- AlIr4Mn3 (Im-3m): MACE-MPA-0 (machine-learned potential) cell volume per atom 14.0 Å³ per atom
- O4SiSn (P2), under biaxial strain of +2% in the (001) plane: SevenNet-0 (machine-learned potential) cell volume per atom 16.4 Å³ per atom
- wurtzite gallium antimonide (P6_3mc): SevenNet-0 (machine-learned potential) cell volume per atom 30.0 Å³ per atom
- rock salt lanthanum arsenide: GGA-PBE cell volume per atom 29.7 Å³ per atom; vs lab value: volume = 28.72 Å³/atom (diffraction)
- Pt2CuAl6 (I4/mmm): r2SCAN+SOC cell volume per atom 16.7 Å³ per atom
- 3R-tungsten disulfide, pressure: 1.5 GPa: GFN1-xTB (tight binding) cell volume per atom 16.5 Å³ per atom; vs lab value: WS2 (R3m) at ambient pressure: volume = 17.74 Å³/atom (diffraction)
- CCrN3Ti3 (Cm), uniaxial strain ∥ [001]: -2%: CHGNet 0.3.0 (machine-learned potential) cell volume per atom 9.4 Å³ per atom
- In2NiO6Ti (P-6m2): PET-OMat-S (machine-learned potential) cell volume per atom 12.3 Å³ per atom